First-principles data

When ScPtPd2 (space group P4/mmm) is calculated with r2SCAN, the electronic density of states near the Fermi level (within about 0.2 eV) is 0.674 states/eV per atom, the mean magnitude of the group velocity on the Fermi surface is 3.881 10⁵ m/s, the direction-averaged ωp is 5.023 eV, the intraband plasma energy for polarisation parallel to the basal plane is 4.691 eV, the Drude ħω_p (c-axis component) is 5.629 eV and the orientationally averaged ρλ figure of merit is 11.52 10⁻¹⁶ Ω m².
When cubic HgAl2 (space group Fm-3m) is calculated with HSE12+SOC (remark: without LO-TO splitting), the highest-frequency Γ mode without LO–TO splitting is 237 cm⁻¹.
When Heusler TiRu2Sn (space group Fm-3m) is calculated with RPA@r²SCAN, the formation energy per atom is -0.66 eV per atom.
When LaYCo (space group Immm) (+1.6% uniaxial strain along [100]) is calculated with HSE12, the electronic density of states near the Fermi level (within about 0.2 eV) is 0.531 states/eV per atom, the elastic strain energy is 1.852 meV/atom and the stress along the uniaxial loading direction (positive for tension) is 1.329 GPa.
When tetragonal LaPdMnGe2 (space group I-4m2) (-1% isotropic strain within the (110) plane) is calculated with r2SCAN (remark: without LO-TO splitting), the highest-frequency Γ mode without LO–TO splitting is 229 cm⁻¹.
When tetragonal Cd4SnSe5 (space group I4/mmm) (lattice fixed to that of Cd4SnS5) is calculated with r²SCAN+SOC, the electronic density of states near the Fermi level (within about 0.2 eV) is 0.139 states/eV per atom.
We ran PBEsol on hexagonal NbNiSi (space group P63mc) and found that its lowest optical-branch frequency at the BZ center (negative for an imaginary mode) is 140.9 cm⁻¹, its phonon-induced electrical resistivity parallel to the basal plane at 300 K is 169.4 μΩ cm, its c-axis electron-phonon resistivity at 300 K is 40.99 μΩ cm, its dimensionless electron–phonon coupling λel-ph is 0.463 and its mean free path of electrons at 300 K is 2.526 nm.
When tetragonal CsRbGeBr3Cl (space group I4mm) is calculated with PBEsol, the elastic stiffness constant C33 is 32.55 GPa, the elastic stiffness constant C44 is 3.75 GPa, the highest Γ-point phonon frequency of the simulation cell is 162.4 cm⁻¹, the Poisson's ratio (Hill) is 0.317, the longitudinal wave speed cL in a polycrystal is 2.721 km s⁻¹ and the vt (polycrystal) is 1.408 km s⁻¹.
When tetragonal KCuGaBO4 (space group I-4) is calculated with PBEsol, the mean atomic volume is 10.6 Å3/atom.
We ran LAK on tetragonal Sc3Ir2Cu (space group P4/mmm) and found that its computed band-gap energy is 0.00 eV.
We ran r²SCAN+D3(BJ) on 3R-WS2 (space group R3m) (+2.4% [1-100] uniaxial strain, lateral dimensions fixed) and found that its elastic strain energy is 7.763 meV/atom and its stress along the uniaxial loading direction (positive for tension) is 5.744 GPa.
We ran revTPSS on orthorhombic ZrPb3O8 (space group C222) (remark: doubtful: it includes the strain energy of another functional's geometry) and found that its formation energy per atom is -1.46 eV per atom.
We ran HSE06 on tetragonal Y2NBi (space group P4/nmm) (+1% isotropic strain within the (110) plane) (remark: without LO-TO splitting) and found that its highest-frequency Γ mode without LO–TO splitting is 502 cm⁻¹.
Measurements on Ge (P63/mmc) find a = 3.986, c = 6.577 Å (nanostructure, synchrotron X-ray diffraction). Measurements on Ge (diamond cubic, Fd-3m) find a density of 5.323 g/cm³ (293 K). We ran r2SCAN on hexagonal-diamond Ge and found that its a-axis lattice constant is 3.996 Å, its c-axis lattice parameter is 6.603 Å, its crystallographic density Dx is 5.284 g/cm3, its average nearest-neighbour interatomic distance is 2.452 Å and its average distance from Ge to its 4 nearest neighbors is 2.457 Å.
When trigonal RuCoPbO6 (space group P312) is calculated with r2SCAN, the mean atomic volume is 12.0 Å3/atom.
When Na4PdPtSe4 (space group Cm) is calculated with PBEsol (remark: doubtful), the average ε∞ is 8.224 and the isotropically averaged refractive index n(λ → ∞) is 2.868.